Calculated properties

According to r²SCAN+U, Mn2CrSbO6 [R3] has a maximum magnetic moment on an individual atom of 4.17 Bohr magnetons, a saturation magnetization of 0.00 T and an energy of the lowest non-ferromagnetic order relative to the ferromagnetic state of -31 meV per magnetic atom. Measurements on Mn2CrSbO6 (P21/c) find an ordered moment of 4.8 μB (for Mn, 2 K, neutron powder diffraction).
According to r2SCAN meta-GGA, Ca2NiAlO5 [Ima2] has a maximum magnetic moment on an individual atom of 1.01 Bohr magnetons, a saturation magnetization of 0.11 T, a magnitude of the spin polarization at the Fermi level of 100 % and an energy of the lowest non-ferromagnetic order relative to the ferromagnetic state of 14 meV per magnetic atom.